Calculated properties

When SrMgAgSn2 in I-4m2 (-3% uniaxial strain along [001]) is calculated with OFR2, the density of states within about 0.2 eV of the Fermi level is 0.226 states/eV per atom and the uniaxial stress, positive in tension is -2.426 GPa.

We ran PBEsol on Ba2LaPdO6 in Fm-3m and found that its density of states within about 0.2 eV of the Fermi level is 0.815 states/eV per atom, its shear modulus (Hill average) is 44.06 GPa, its Young's modulus (Hill average) is 118.9 GPa, its elastic constant C11 is 260.9 GPa, its elastic constant C12 is 66.22 GPa and its elastic constant C44 is 24.24 GPa.

We ran PBEsol on Se4 Sr5 Te1 in #71 (ε_[001] = +3.6%, uniaxial) and found that its lowest optical phonon at the zone centre (negative if imaginary) is 56.90 cm⁻¹, its mean electronic relative permittivity is 5.556 and its long-wavelength refractive index (mean over directions) is 2.357.

We ran HSEsol on Cu3 Sn1 in #139 and found that its computed band gap is 0.00 eV. Measurements on Cu3 Sn1 (Cmcm) find a band gap of 0 eV (metallic, no gap).

When F6 Sr1 Zn2 in #162 is calculated with PBEsol, the volume is 14.1 Å³ per atom.

When SiO2 in I4/m is calculated with LDA (remark: doubtful: it includes the strain energy of another functional's geometry), the formation energy is -3.07 eV per atom. As measured, SiO2 (P3221) has a formation enthalpy of -910.6 kJ/mol, or -3.146 eV/atom (298.15 K, CODATA key value).

We ran HSE06 on CdLa2SiO6 in R-3 and found that its computed band gap is 5.49 eV.

When Al1 As3 Ga3 P1 in #25 is calculated with PBEsol (remark: doubtful), the static dielectric constant is 13.9.